Computed values

We ran DFT (LDA) on Sc2InN3 (space group Immm) ([100] axis strained uniaxially by -3.6%) and found that its harmonic mean of the directional hole effective masses is 0.536 m_0, its E(ε) − E(0) is 18.65 meV atom⁻¹ and its longitudinal stress in uniaxial tension (+) or compression (−) is -14.89 GPa. When Lu4Ti3O12 (space group R-3) is calculated with DFT-PBEsol, the harmonic mean of the directional hole effective masses is 0.874 m_0. When wurtzite GaAs ([0001] axis strained uniaxially by +3.6%) is calculated with MACE-MPA-0 (machine-learned potential), the average volume per atom is 24 Å^3/atom. As measured, unstrained GaAs (F-43m) has a volume of 22.59 Å³/atom (diffraction). We ran DFT (r2SCAN) on TaHfC2 (space group P63mc) and found that its calculated band gap is 0.0 eV. We ran DFT-PBE on GaAlSbBi (space group P3m1) (-1.5% biaxial strain in the (0001) plane) and found that its average volume per atom is 31 Å^3/atom. When AuZn2Ga2 (space group Ccc2) (in the unit cell of AuZn2Sn2) is calculated with DFT-PBE (remark: doubtful: a control may not isolate what it is meant to, or may not be quite as described), the density of states within about 0.2 eV of the Fermi energy is 0.461 states/eV per atom. When rock-salt ZrN (space group Fm-3m) (+3% biaxial strain in the (001) plane, other dimensions held) is calculated with DFT-PBEsol, the min. optical phonon freq. at Γ (imag. as negative) is 419.1 cm^-1. We ran DFT-PBEsol on ordered Ge0.25Si0.75O2 (space group Cmmm) and found that its E_form is -2.5 eV per atom. When GeCSe4 (space group Cc) is calculated with r2SCANh, the calculated minimum direct band gap is 2.024 eV. We ran PET-MAD-S 1.6 (machine-learned potential) on ordered Mg0.5Zn0.5O (space group P-3m1) and found that its average volume per atom is 10 Å^3/atom. When TlKPb2I6 (space group P4/mmm) (in the unit cell of CsKPb2I6) is calculated with DFT-PBEsol, the avg. NN distance rNN is 3.362 angstrom and the avg. NN distance at the Tl site (12 neighbors) is 4.292 angstrom. When NaNbO3 (space group R3m) is calculated with DFT-PBEsol, the average volume per atom is 12 Å^3/atom. As measured, NaNbO3 (Pbcm) has a volume of 11.89 Å³/atom (diffraction). When ScLuAl2O6 (space group R3) is calculated with MACE-MPA-0 (machine-learned potential), the average volume per atom is 11 Å^3/atom. When CdHgZnTe3 (space group P3m1) (biaxially strained by -3.6% in the (0001) plane) is calculated with DFT-PBE, the average volume per atom is 33 Å^3/atom. We ran EAM (force field) on TiNi5 (space group F-43m) and found that its Voigt–Reuss–Hill shear modulus is 60.96 GPa, its modulus of elasticity (Hill average) is 158.8 GPa, its elastic stiffness constant C11 is 203.6 GPa, its elastic stiffness constant C12 is 98.92 GPa, its elastic stiffness constant C44 is 67.48 GPa and its Poisson's ratio (Hill) is 0.302. We ran PET-MAD-S 1.6+D3(BJ) (machine-learned potential) on BaMg2F6 (space group P-3m1) and found that its min. optical phonon freq. at Γ (imag. as negative) is -143.1 cm^-1. When a sheet of NbWTe4 (+3% biaxial strain in its plane) is calculated with DFT (LDA) (remark: doubtful: the average over energy may be far from the value at the Fermi level itself, and can even change the other way), the density of states within about 0.2 eV of the Fermi energy is 0.690 states/eV per atom. We ran DFT (r2SCAN) on TlMnTiO4 (space group Pnma) and found that its maximum local spin moment is 3.710 μ_B. We ran DFT-PBE on Ba2MgF6 (space group P-3m1) and found that its volumetric mass density is 4.412 g/cm^3, its avg. NN distance rNN is 2.369 angstrom, its lattice parameter along the a axis is 4.281 angstrom, its cell length c is 9.791 angstrom and its avg. NN distance at the Ba site (8 neighbors) is 2.675 angstrom. We ran DFT-PBEsol on In2CH2 (space group I-4m2) and found that its conduction-band effective mass is 0.25 m_0. When Co4GaGe3 (space group R3) (biaxially strained by +1% in the (11-20) plane) is calculated with DFT-PBEsol, the magnetization M is 0.1 μB per atom. We ran vdW-DF-cx on HfWN2 (space group P-6m2) and found that its average volume per atom is 11 Å^3/atom. When LiCu4BiO4 (space group C2) is calculated with MACE-MPA-0 (machine-learned potential), the bulk elastic modulus is 50 GPa. We ran DFT-PBEsol on AsTe (space group Fm-3m) (+0.5% biaxial strain in the (111) plane) and found that its average volume per atom is 25 Å^3/atom.